Computed values

compound	space group	case	method	bulk modulus [GPa]	expt.
cubic ZnSe	-	under uniaxial strain of -0.8% in the [001] direction	DFT-PBEsol	67	unstrained ZnSe (F-43m): bulk modulus = 61.8 GPa
monoclinic Rh3Li2NaO6	No. 12	-	PET-OMAD-S (machine-learned potential)	125	-
tetragonal CuAl	No. 123	-	DFT-PBEsol	123	-
CoCu2Al	P4/mmm	-	DFT-PBEsol	176	-
rhombohedral B2AsSb	No. 160	under uniaxial strain of +1.5% in the [0001] direction	DFT-PBEsol	113	-
tetragonal Ge2Si	No. 141	-	PET-OMAD-S (machine-learned potential)	72	-
BaO	P63/mmc	-	DFT-PBEsol	63	BaO (Fm-3m): bulk modulus = 75.4 GPa
HP3-SiS2	-	-3% equibiaxial strain in (001)	DFT-PBEsol	30	-